Simulation summary

## Pd3Ni3GeSi2 (P-6), +1% biaxial strain in the (0001) plane
PBE results
cell parameter a: 6.284 angstrom
unit-cell parameter c: 3.474 angstrom
theoretical density: 8.725 g/cm³
average nearest-neighbor distance: 2.407 angstrom
minimum first-shell distance around Si: 2.347 angstrom
distance from Si to its farthest first-shell neighbor: 2.522 angstrom

## monoclinic NiV2P2O10 (P2_1/c)
PBE+U results
cell parameter a: 6.428 angstrom
b: 7.410 angstrom
unit-cell parameter c: 7.376 angstrom
angle β between the conventional lattice vectors a and c: 90.10 °
lab value: a = 7.269, b = 7.237, c = 7.445 Å (single crystal, single-crystal X-ray diffraction, on the paper's own axes)

## orthorhombic Co3Cu3Sn2 (Pmm2)
PBEsol results
cell parameter a: 4.244 angstrom
b: 5.335 angstrom
unit-cell parameter c: 4.559 angstrom
theoretical density: 9.732 g/cm³
average nearest-neighbor distance: 2.550 angstrom
minimum first-shell distance around Co: 2.532 angstrom

## monoclinic GaAlS3 (Cc), -0.75% biaxial strain parallel to (001)
r2SCAN results
cell parameter a: 11.18 angstrom
b: 6.417 angstrom
unit-cell parameter c: 7.034 angstrom
theoretical density: 2.965 g/cm³
average nearest-neighbor distance: 2.227 angstrom
minimum first-shell distance around Al: 2.180 angstrom

## monoclinic In5GaP6 (Pm)
LDA results
cell parameter a: 7.058 angstrom
b: 4.071 angstrom
unit-cell parameter c: 9.982 angstrom
theoretical density: 4.803 g/cm³
average nearest-neighbor distance: 2.461 angstrom
angle β between the conventional lattice vectors a and c: 90.06 °

## rhombohedral Cu4Mn (R-3m), pressure: 4.5 GPa
PBE results
cell parameter a: 2.538 angstrom
unit-cell parameter c: 31.44 angstrom
theoretical density: 8.778 g/cm³
average nearest-neighbor distance: 2.538 angstrom
mean Cu-site bond distance (CN = 12): 2.546 angstrom

## WMo3SeTe7 (Pm), +2.4% biaxial strain in the (001) plane
r2SCAN+D3(BJ) results
cell parameter a: 6.390 angstrom
b: 3.551 angstrom
unit-cell parameter c: 13.54 angstrom
theoretical density: 7.808 g/cm³
average nearest-neighbor distance: 2.717 angstrom
minimum first-shell distance around Te: 2.696 angstrom

## cubic ordered Mg0.75Zn0.25O (Pm-3m)
PBEsol results
cell parameter a: 4.228 angstrom
theoretical density: 4.445 g/cm³
average nearest-neighbor distance: 2.114 angstrom

## GdRhAgIn3 (Pmma)
PBE+U results
cell parameter a: 9.081 angstrom
b: 3.863 angstrom
unit-cell parameter c: 7.600 angstrom

## KLaSn2O6 (P4/mmm), +2% biaxial strain in the (001) plane
r2SCAN results
cell parameter a: 4.136 angstrom
unit-cell parameter c: 8.074 angstrom
theoretical density: 6.149 g/cm³
average nearest-neighbor distance: 2.202 angstrom
minimum first-shell distance around O: 1.996 angstrom
distance from O to its farthest first-shell neighbor: 2.087 angstrom

## orthorhombic zinc manganite (Imma), +0.5% biaxial strain parallel to (001)
PBE results
cell parameter a: 5.895 angstrom
b: 6.003 angstrom
unit-cell parameter c: 8.658 angstrom
theoretical density: 5.187 g/cm³
average nearest-neighbor distance: 1.961 angstrom
minimum first-shell distance around O: 1.916 angstrom
lab value: unstrained ZnMn2O4 (hetaerolite, I41/amd): density 5.18 g/cm³

## monoclinic Ru2Al9 (P2_1/c), pressure: 6 GPa
PBE results
cell parameter a: 6.226 angstrom
b: 6.443 angstrom
unit-cell parameter c: 8.626 angstrom
theoretical density: 4.300 g/cm³
average nearest-neighbor distance: 2.488 angstrom
minimum first-shell distance around Ru: 2.443 angstrom

## Mg2CdZn3O6 (P3m1)
PBE results
cell parameter a: 3.340 angstrom
unit-cell parameter c: 16.18 angstrom
theoretical density: 4.812 g/cm³
average nearest-neighbor distance: 2.011 angstrom
minimum first-shell distance around Cd: 2.165 angstrom
distance from Cd to its farthest first-shell neighbor: 2.257 angstrom

## orthorhombic Hf3Ni4Ge2Si2 (Immm)
PBE results
cell parameter a: 3.865 angstrom
b: 6.441 angstrom
unit-cell parameter c: 12.80 angstrom

## face-centered cubic gold
LDA results
cell parameter a: 4.054 angstrom
theoretical density: 19.64 g/cm³
average nearest-neighbor distance: 2.867 angstrom
lab value: a = 4.08 Å (fcc), density 19.32 g/cm³ (fcc, 273 K)

## monoclinic Ba2LaNbO6 (C2/m), -1% biaxial strain parallel to (001)
PBEsol results
cell parameter a: 10.37 angstrom
b: 5.994 angstrom
unit-cell parameter c: 6.164 angstrom
theoretical density: 6.339 g/cm³
average nearest-neighbor distance: 2.175 angstrom
minimum first-shell distance around Ba: 2.706 angstrom

## Sn4SiC3 (Pmm2), at 0.5 GPa
rVV10 results
cell parameter a: 3.014 angstrom
b: 3.555 angstrom
unit-cell parameter c: 14.45 angstrom
theoretical density: 5.783 g/cm³
average nearest-neighbor distance: 2.235 angstrom
minimum first-shell distance around Sn: 2.125 angstrom

## orthorhombic Y3In4AlN8 (C222), +1.5% strain applied along the [100] axis
PBEsol results
cell parameter a: 6.738 angstrom
b: 9.166 angstrom
unit-cell parameter c: 6.660 angstrom
theoretical density: 6.984 g/cm³
average nearest-neighbor distance: 2.241 angstrom
minimum first-shell distance around Al: 2.086 angstrom

## hexagonal Zr5CoGa3 (P6_3/mcm)
PBE results
cell parameter a: 8.396 angstrom
unit-cell parameter c: 5.645 angstrom

## orthorhombic Bi2In2Co2O9 (Pbam)
PBE+U results
cell parameter a: 8.116 angstrom
b: 8.491 angstrom
unit-cell parameter c: 6.131 angstrom

## orthorhombic VWO4 (Cmmm), pressure: 5 GPa
PBEsol results
cell parameter a: 6.587 angstrom
b: 6.745 angstrom
unit-cell parameter c: 2.767 angstrom
theoretical density: 8.072 g/cm³
average nearest-neighbor distance: 1.927 angstrom
mean V-site bond distance (CN = 6): 1.941 angstrom

## monoclinic MnFeNi2 (C2/m)
PBE results
remark: not the ground state
cell parameter a: 8.404 angstrom
b: 2.503 angstrom
unit-cell parameter c: 4.345 angstrom
theoretical density: 8.414 g/cm³
average nearest-neighbor distance: 2.501 angstrom
angle β between the conventional lattice vectors a and c: 99.80 °

## hexagonal Ti2InC (P6_3/mmc), -1.5% biaxial strain parallel to (11-20)
PBEsol results
cell parameter a: 3.079 angstrom
unit-cell parameter c: 13.82 angstrom
theoretical density: 6.444 g/cm³
average nearest-neighbor distance: 2.302 angstrom
minimum first-shell distance around C: 2.085 angstrom
distance from C to its farthest first-shell neighbor: 2.106 angstrom
lab value: unstrained Ti2InC (MAX phase, P63/mmc): a = 3.13, c = 14.06 Å; unstrained Ti2InC (P63/mmc): density 6.2 g/cm³ (theoretical density from lattice parameters)

## cubic FeRu (Pm-3m)
PBEsol results
cell parameter a: 2.921 angstrom
theoretical density: 10.45 g/cm³
average nearest-neighbor distance: 2.530 angstrom
minimum first-shell distance around Ru: 2.530 angstrom
distance from Ru to its farthest first-shell neighbor: 2.530 angstrom